- Na₂Li₃CoO₄ (space group #58): r²SCAN+U and HSE06 ion-clamped dielectric constant 3.13, ionic dielectric constant ε_ion 6.38, index of refraction (n) 1.77, refractive index anisotropy (Δn) 0.041, sub-bandgap reflectance 0.077, clamped-ion polarisability 10.4 Å³ per formula unit
- TlBr2 (space group Pnna): HSE06 ion-clamped dielectric constant 4.13, index of refraction (n) 2.03, refractive index anisotropy (Δn) 0.068, sub-bandgap reflectance 0.116, clamped-ion polarisability 12.9 Å³ per formula unit
- TaS3 (space group P21/m): r²SCAN and r²SCAN+rVV10 ion-clamped dielectric constant 13.4, ionic dielectric constant ε_ion 8.05, index of refraction (n) 3.66, refractive index anisotropy (Δn) 1.409, sub-bandgap reflectance 0.326, clamped-ion polarisability 14.4 Å³ per formula unit
- TlCuAsO₄ (space group #15): HSE06 ion-clamped dielectric constant 3.61, index of refraction (n) 1.90, refractive index anisotropy (Δn) 0.130, sub-bandgap reflectance 0.096, clamped-ion polarisability 12.5 Å³ per formula unit
- Cu₂Ru₃O₈ (space group #12): HSE06 ion-clamped dielectric constant 7.79, index of refraction (n) 2.79, refractive index anisotropy (Δn) 0.574, sub-bandgap reflectance 0.223, clamped-ion polarisability 23.3 Å³ per formula unit
- Sr₂NbN₃ (space group #36): HSE06 ion-clamped dielectric constant 4.87, index of refraction (n) 2.21, refractive index anisotropy (Δn) 0.035, sub-bandgap reflectance 0.142, clamped-ion polarisability 15.2 Å³ per formula unit
- KLaS₂ (space group #166): r²SCAN and r²SCAN+rVV10 ion-clamped dielectric constant 4.39, ionic dielectric constant ε_ion 7.20, index of refraction (n) 2.10, refractive index anisotropy (Δn) 0.262, sub-bandgap reflectance 0.125, clamped-ion polarisability 14.5 Å³ per formula unit
- Bi₂CoSnO₆ (space group #14): r²SCAN+U and PBEsol+U ion-clamped dielectric constant 6.73, index of refraction (n) 2.59, refractive index anisotropy (Δn) 0.055, sub-bandgap reflectance 0.197, clamped-ion polarisability 20.1 Å³ per formula unit, maximum polar-mode LO frequency ω_LO 592 cm-1
- LiUN₂ (space group #141): HSE06 ion-clamped dielectric constant 7.62, index of refraction (n) 2.76, refractive index anisotropy (Δn) 0.029, sub-bandgap reflectance 0.219, clamped-ion polarisability 8.78 Å³ per formula unit
- Sb2AsS2 (space group C2/m): r²SCAN and r²SCAN+rVV10 ion-clamped dielectric constant 14.7, ionic dielectric constant ε_ion 72.3, index of refraction (n) 3.83, refractive index anisotropy (Δn) 0.441, sub-bandgap reflectance 0.343, clamped-ion polarisability 24.0 Å³ per formula unit
- Hg₃Te₂Cl₂ (space group #199): HSE06 ion-clamped dielectric constant 6.41, index of refraction (n) 2.53, refractive index anisotropy (Δn) 0.000, sub-bandgap reflectance 0.188, clamped-ion polarisability 31.0 Å³ per formula unit [measured: refractive index = 2.68 (at 700 nm, measured dispersion)]
- Sr(SCN)₂ (space group #15): r2SCAN ion-clamped dielectric constant 3.24, ionic dielectric constant ε_ion 3.16, index of refraction (n) 1.80, refractive index anisotropy (Δn) 0.302, sub-bandgap reflectance 0.082, clamped-ion polarisability 13.7 Å³ per formula unit
- KNaSnF₆ (space group #33): HSE06 ion-clamped dielectric constant 1.86, index of refraction (n) 1.36, refractive index anisotropy (Δn) 0.007, sub-bandgap reflectance 0.024, clamped-ion polarisability 7.61 Å³ per formula unit
- Cs₂KVF₆ (space group #166): r²SCAN+U and HSE06 ion-clamped dielectric constant 2.23, ionic dielectric constant ε_ion 4.58, index of refraction (n) 1.49, refractive index anisotropy (Δn) 0.003, sub-bandgap reflectance 0.039, clamped-ion polarisability 12.8 Å³ per formula unit
- Sc2Ti2O7 (space group C2/m): r2SCAN ion-clamped dielectric constant 4.28, ionic dielectric constant ε_ion 10.8, index of refraction (n) 2.07, refractive index anisotropy (Δn) 0.093, sub-bandgap reflectance 0.121, clamped-ion polarisability 17.9 Å³ per formula unit
- BiTa₃O₉ (space group #11): r2SCAN (remark: has imaginary modes) ion-clamped dielectric constant 5.51, index of refraction (n) 2.35, refractive index anisotropy (Δn) 0.149, sub-bandgap reflectance 0.162, clamped-ion polarisability 24.0 Å³ per formula unit, maximum polar-mode LO frequency ω_LO 934 cm-1